Computed values

According to BEEF-vdW, monoclinic Na₃Ag₂AuCl₆ (C2/m) (remark: doubtful) has a directionally averaged hole effective mass (harmonic mean) of 2.554 mₑ.
According to r²SCAN+D3(BJ), rhombohedral ordered In₀.₇₅Ga₀.₂₅Se₀.₅S₀.₅ (R3m) has a lowest optical phonon frequency at Γ (imaginary shown as negative) of 19.22 cm⁻¹.
At the PET-OMat-S (machine-learned potential) level, CsInI2 (C2/c) shows an average volume per atom of 54.7 Å3/atom.
According to PET-MAD-S 1.6 (machine-learned potential), rhombohedral InBiTe₂ (R3̄m) has a lowest optical phonon frequency at Γ (imaginary shown as negative) of 57.41 cm⁻¹.
At the QSGW level, tetragonal strontium thioaluminate (I422) (-1.6% biaxial strain in the (110) plane) shows a theoretical minimum direct energy gap of 6.007 eV.
According to r2SCAN meta-GGA, Zn3AsBr3 (Pm) has an average electron effective mass of 0.21 mₑ.
At the PBEsol+SOC level, trigonal In₂Al₂AsBi₃ (P3m1) shows an average volume per atom of 32.5 Å3/atom.
According to r2SCAN meta-GGA, orthorhombic Ga₅N₄As (Imm2) (remark: without LO-TO splitting) has a maximum zone-center phonon frequency (no LO-TO splitting) of 652 cm⁻¹.
According to HSE06 hybrid DFT, trigonal InGa₅As₆ (P31m) (-1.5% uniaxial strain along [11-20]) has a cell length a of 7.026 angstrom, a cell length c of 6.691 angstrom, a ρ_calc of 5.354 g/cm3, a mean nearest-neighbor separation of 2.460 angstrom, a shortest center-to-vertex distance in the As coordination polyhedron of 2.428 angstrom and a longest As–neighbour distance in the first coordination sphere of 2.629 angstrom.
According to DFT (PBEsol), Ta3Nb3As3Sb2P (C2) (at 6 GPa) (remark: without LO-TO splitting) has a maximum zone-center phonon frequency (no LO-TO splitting) of 382 cm⁻¹.
At the HSE06 hybrid DFT level, cubic double perovskite barium zinc tungstate shows an average volume per atom of 13.4 Å3/atom. Measurements on it find a volume of 13.37 Å³/atom (diffraction).
At the DFT-LDA level, orthorhombic Re₂CoSn₃ (Cmmm) (on the lattice of Mn2CoSn3) shows a net spin moment of 0.00 μB per atom.
According to PET-OMAD-S (machine-learned potential), tetragonal AlVPd₂ (P4/mmm) has a lowest optical phonon frequency at Γ (imaginary shown as negative) of 107.7 cm⁻¹.
According to HSE06 hybrid DFT, CsK3Au2Sb2 (Pm) has a theoretical Eg of 1.38 eV.
At the DFT-LDA level, monoclinic Mg₂Hg₂RhNi (C2) shows an average volume per atom of 18.6 Å3/atom.
At the HSE06 hybrid DFT level, hexagonal NaZnBi (P6₃mc) (remark: doubtful: it includes the strain energy of another functional's geometry) shows a formation energy from the elements of -0.27 eV/atom.